DFT results

CaCoOTe (P63mc) / r2SCAN+U / magnetic moment 0.00 μ_B/atom
Cs2MnF6 (Fm-3m) / r2SCAN+U (remark: the magnetic order is undecided) / magnetic moment 0.33 μ_B/atom
Hf2B3 (R-3m) / RPA on RPBE's orbitals, for r2SCAN+rVV10's lowest face / surface formation energy calculated within the random-phase approximation (RPA) 2.24 J/m²
Pt31MoS32 (Imm2) / r²SCAN / magnetic moment 0.00 μ_B/atom
Ni3RhSi4 (Pm) / r²SCAN / ρ(300 K) 37.5 micro-ohm cm
wurtzite-stannite Cu2CdGeS4 (Pmn21) / HSE / calculated minimum vertical gap between the valence and conduction bands 1.68 eV / calculated fundamental gap including spin–orbit effects 1.67 eV [measured: band gap = 2.0 eV (wurtz-stannite, 300 K, average or recommended value), band gap = 2.05 eV (orthorhombic wurtzite-like, quoted from earlier experiment)]
(010) Ag3P11 surface (Cm) / r²SCAN / VBM depth below vacuum 5.20 eV
InSb3Se6 (P21/m) / HSE06+D3 / formation enthalpy -0.36 eV per atom
(11-1) ZrVO4 surface (P2/c) / r2SCAN+U / specific surface energy 1.01 J/m²
Ag2CdSiSeS3 (Pmn21) / HSE / calculated minimum vertical gap between the valence and conduction bands 1.90 eV
Th2C (R-3m) / r2SCAN+D4 / mass density 10.67 g/cm³ / DOS(E_F) 0.75 per eV per atom
Cs3Tl2I7 (I4/mmm) / r²SCAN / average volume per atom 50.4 Å^3/atom
MgTiGa2 (P4/mmm) / r²SCAN / mass density 5.39 g/cm³ / E_hull (compound itself excluded from the hull) 22 meV atom⁻¹ / cohesive energy 3.37 eV per atom / DOS(E_F) 0.28 per eV per atom
NiPd2F9 (P321) / r²SCAN / magnetic moment 0.08 μ_B/atom
UCu5Al7 (Imm2) / r²SCAN / formation enthalpy -0.30 eV per atom
wolframite-type MgWO4 (P2/c) / DD-r2SCANH with spin-orbit coupling / DD-r²SCANH direct–fundamental gap difference E_g,dir − E_g 0.09 eV
NdIrIn2 (Cmcm) / r2SCAN+rVV10 / average volume per atom 22.4 Å^3/atom
VPt8 (I4/mmm) / r²SCAN (remark: the magnetic order is undecided) / largest site-resolved magnetic moment 0.58 μ_B / magnetisation μ_0M 0.01 T / abs(P(E_F)) 13 % / FM stabilisation energy against the most favourable competing order 2 meV per magnetic atom
(21-1) Ta11RuSi24 surface (C2) / r²SCAN / specific surface energy 2.00 J/m²
Ca2PtN2 (Immm) / HSE / calculated energy band gap 0.71 eV
AgBi3 (R-3m) / r2SCAN+rVV10 / average volume per atom 29.2 Å^3/atom
CaSn3S4 (Cm) / r2SCAN+rVV10 / mass density 4.61 g/cm³ / E_hull (compound itself excluded from the hull) 73 meV atom⁻¹ / cohesive energy 4.05 eV per atom
alacranite (As8S9) / evGW0 / calculated energy band gap 2.99 eV
YTa7O19 (P-6c2) / the study of doping limits (r2SCAN, against HSE06's band edges) / E_CBM − E_pin for n-type doping 0.21 eV / VBM-referenced Fermi energy at the hole-doping limit 1.85 eV
K2ZrTe3 (P21/c) / r2SCAN+rVV10 / average volume per atom 35.7 Å^3/atom
SbAsSe3 (Pnma) / derived from HSE06+D3, and from the study of doping limits (r2SCAN+rVV10, against HSE06's band edges) / energy difference between the n-type and p-type doping limits 0.66 eV
(111) Hf2CoP surface (P21/m), spin-restricted / r²SCAN / specific surface energy 1.81 J/m²
(100) GdPd3As2 surface (C2/m) / r²SCAN / specific surface energy 1.04 J/m²
TiReB (Cmcm) / r2SCAN+rVV10 / formation enthalpy -0.77 eV per atom
Ca2RuO4 (Pbca), (010) surface / r²SCAN / specific surface energy 1.17 J/m²
Sr3Al2O6 (R3) / G0W0@r2SCAN (with r2SCAN's spin-orbit coupling added) / calculated spin-orbit-corrected G0W0 minimum direct gap 6.20 eV / calculated ΔE_g (direct minus fundamental, SOC-corrected G0W0) 0.08 eV
umangite (Cu3Se2), (001) surface / RPBE / adsorption energy of OH calculated with the RPBE functional 1.08 eV / adsorption energy of OOH calculated with the RPBE functional 4.38 eV / difference in adsorption energies ΔΔE_ads(OH − OOH) at the RPBE level -3.296 eV